Computed values

ordered Cd0.8Zn0.2Te (#82) / DFT-HSE06 / calculated least direct gap: 1.62 eV / calculated band gap with spin-orbit coupling: 1.32 eV; vs measured: Cd0.8Zn0.2Te (alloy, F-43m): optical gap 1.57 eV (300 K, transmission cut-on energy, optical transmission); Cd0.8Zn0.2Te (alloy, F-43m): band gap 1.57 eV (300 K, optical transmission cut-on)
PtSiSb (#61) / HSE06+D3 / calculated least direct gap: 0.64 eV / density: 10.37 g/cm³ / energy above competing phases: -30 meV/atom
La6TcCo (P-31m) / r²SCAN with the coupling to phonons / Sommerfeld coefficient γ in r2SCAN: 32.29 mJ/(mol K²)
ZrTiC (#12) / DFT-r2SCAN / phonon-limited resistivity at 300 K along the best direction in r2SCAN, with any correction for spin-orbit coupling: 28.15 μΩ cm
Ca2Ru5Ga9 (#139) / DFT-r2SCAN / product of λ and the phonons' mean square energy in r2SCAN, with any correction for spin-orbit coupling: 88 meV² / logarithmic mean energy of the phonons that couple: 17.2 meV
Sr5In2Bi6 (#55) / DFT-r2SCAN / width of the hyperbolic range of photon energy: 0.01 eV / chroma C*: 4 / lightness L*: 71 / redness a*: 0.00 / yellowness b*: -4 / least plasma energy over polarisations: 0.63 eV
HfMoAl (Amm2) / DFT-r2SCAN / volume: 17.5 Å³ per atom
ScTe4 (#124) / r²SCAN+rVV10 / shear modulus: 21 GPa / Young's modulus: 51 GPa